Calculated properties

Compound, Space group, System, experimental value, Functional, Mean atomic volume [Å³/atom]
tetragonal intermetallic Pb₂Pd, I4/mmm, -, Pb2Pd (I4/mcm): volume 22.95 Å³/atom (diffraction), vdW-DF-C09, 23.9
trigonal magnesium zinc oxide (MgZn₂O₃), P3m1, P = 2 GPa, -, rigid-ion Morse (force field), 11.6
BiSbSe2Te, P2/m, -, -, PET-MAD-S 1.6+D3(BJ) (machine-learned potential), 29.7
Ga6AlSb7, Imm2, at 6 GPa, -, CHGNet 0.3.0 (machine-learned potential), 26.8
tetragonal zirconium molybdenum nitride (ZrMoN₂), P4/mmm, -, -, PBEsol, 10.8
monoclinic hafnium tungsten oxide (HfWO₄), P2₁/c, -1% uniaxial strain parallel to [010], -, LDA, 11.6
cubic perovskite TiBaO₃, -, -0.5% uniaxial strain parallel to [110], unstrained TiBaO3 (Pm-3m): volume 12.86 Å³/atom (diffraction), PBEsol, 12.5
GaBi, P63/mmc, -, -, PBE, 27.0
orthorhombic intermetallic NiAg, Cmmm, -, -, PBEsol, 13.7
trigonal WSeS, P3̄m1, +2.4% uniaxial strain parallel to [11̄00], -, PET-OMat-S+D3(BJ) (machine-learned potential), 19.0
SrCaTi2O6, P4/mmm, -, -, SevenNet-l3i5 (machine-learned potential), 12.0
tetragonal potassium palladium bromide (K₂PdBr₄), P4/mmm, -, volume 33.79 Å³/atom (diffraction), PBEsol, 33.1